Calculated properties

At the revTPSS level, CeNi₂Al₃ (P6/mmm) shows a P-wave velocity of 6.22 km s⁻¹, a transverse elastic wave velocity of 3.71 km s⁻¹ and a ΘD of 487 K.
According to vdW-DF2, Heusler Pd₂HfAl (Fm3̄m) has a P-wave velocity of 3.86 km s⁻¹, a transverse elastic wave velocity of 1.08 km s⁻¹ and a ΘD of 141 K. In the lab, it shows a Debye temperature of 177 K (cubic Heusler, calorimetric, heat capacity).
At the revPBE+D3 level, Pt (platinum) shows a P-wave velocity of 4.20 km s⁻¹, a transverse elastic wave velocity of 1.79 km s⁻¹ and a ΘD of 244 K. When it is measured, the longitudinal speed of sound is 4.08 km/s (ultrasonic), the transverse speed of sound is 1730 m/s (293 K) and the Debye temperature is 240 K (fcc).
At the r2SCAN level, MgO (magnesium oxide) shows a P-wave velocity of 9.89 km s⁻¹, a transverse elastic wave velocity of 6.17 km s⁻¹ and a ΘD of 963 K. Measurements on MgO (Fm-3m) find a longitudinal speed of sound of 9.67 km/s (rock salt, 300 K, Hill average of single-crystal constants, ultrasonic pulse), a transverse speed of sound of 6.051 km/s (rock salt, 298 K, Hill average from single-crystal constants, ultrasonic pulse) and a Debye temperature of 946 K (calorimetric, low-temperature limit).
According to MS2, 1T-chromium ditelluride has a P-wave velocity of 2.91 km s⁻¹, a transverse elastic wave velocity of 1.54 km s⁻¹ and a ΘD of 170 K.
At the BLYP level, rock salt lead telluride shows a P-wave velocity of 2.88 km s⁻¹, a transverse elastic wave velocity of 1.70 km s⁻¹ and a ΘD of 163 K. Measurements on PbTe (Fm-3m) find a longitudinal speed of sound of 2910 m/s (rock-salt, ultrasonic), a transverse speed of sound of 1600 m/s (NaCl type) and a Debye temperature of 127 K (NaCl type, 298 K, diffraction, X-ray Debye-Waller factors).
At the optB86b-vdW level, α-alumina shows a P-wave velocity of 10.7 km s⁻¹, a transverse elastic wave velocity of 6.26 km s⁻¹ and a ΘD of 1005 K. When Al2O3 (R-3c) is measured, the longitudinal speed of sound is 10.845 km/s (corundum, polycrystal, 298 K, ultrasonic interferometry), the transverse speed of sound is 6.25 km/s (ceramic, AD995 alumina, density 3.88 g/cm3) and the Debye temperature is 1024.8 K (α-Al2O3, 300 K, from elastic constants, Hill average of single-crystal constants, ultrasonic pulse).
According to BLYP, layered perovskite Sr2RuO4 (I4/mmm) has a P-wave velocity of 6.06 km s⁻¹, a transverse elastic wave velocity of 3.33 km s⁻¹ and a ΘD of 454 K. As measured, it has a Debye temperature of 410 K (calorimetric, T^3 term of the specific heat).
According to BEEF-vdW, CdSiP2 (I-42d) has a P-wave velocity of 5.71 km s⁻¹, a transverse elastic wave velocity of 3.18 km s⁻¹ and a ΘD of 374 K. When it is measured, the Debye temperature is 282 K (chalcopyrite).
According to revPBE, PtTe (R-3m) has a P-wave velocity of 2.41 km s⁻¹, a transverse elastic wave velocity of 1.30 km s⁻¹ and a ΘD of 141 K.
At the vdW-DF-cx level, hexagonal vanadium disilicide shows a P-wave velocity of 9.03 km s⁻¹, a transverse elastic wave velocity of 5.68 km s⁻¹ and a ΘD of 800 K. As measured, VSi2 (P6422) has a longitudinal speed of sound of 8.76 km/s (by ultrasonic measurement), a transverse speed of sound of 5.54 km/s (by ultrasonic measurement) and a Debye temperature of 665 K (calorimetric, low-temperature specific heat).
At the r2SCAN level, Mn₃Sn (P6₃/mmc) shows a P-wave velocity of 4.24 km s⁻¹, a transverse elastic wave velocity of 2.43 km s⁻¹ and a ΘD of 315 K.
At the OFR2 level, Co3Sn2S2 (R-3m) shows a P-wave velocity of 5.24 km s⁻¹, a transverse elastic wave velocity of 2.92 km s⁻¹ and a ΘD of 390 K.
According to RPBE, rock salt europium telluride has a P-wave velocity of 2.99 km s⁻¹, a transverse elastic wave velocity of 1.82 km s⁻¹ and a ΘD of 177 K. In experiments on EuTe (Fm-3m), the Debye temperature is 189 K (single crystal, from elastic constants, from ultrasonic elastic constants at 77.6 K).
At the r²SCAN+D3 level, Mg₂Si (magnesium silicide) (Fm3̄m) shows a P-wave velocity of 8.03 km s⁻¹, a transverse elastic wave velocity of 5.10 km s⁻¹ and a ΘD of 607 K. Measurements on Mg2Si (Fm-3m) find a Debye temperature of 450 K.
According to PBE+D3, C16 Zr₂Ni has a P-wave velocity of 4.62 km s⁻¹, a transverse elastic wave velocity of 1.80 km s⁻¹ and a ΘD of 229 K. Measurements on Zr2Ni (I4/mcm) find a longitudinal speed of sound of 4.3 km/s (tetragonal CuAl2-type, 300 K, ultrasonic sound velocity), a transverse speed of sound of 1.801 km/s (tetragonal CuAl2-type, 300 K, ultrasonic sound velocity) and a Debye temperature of 221 K (calorimetric, ac calorimetry).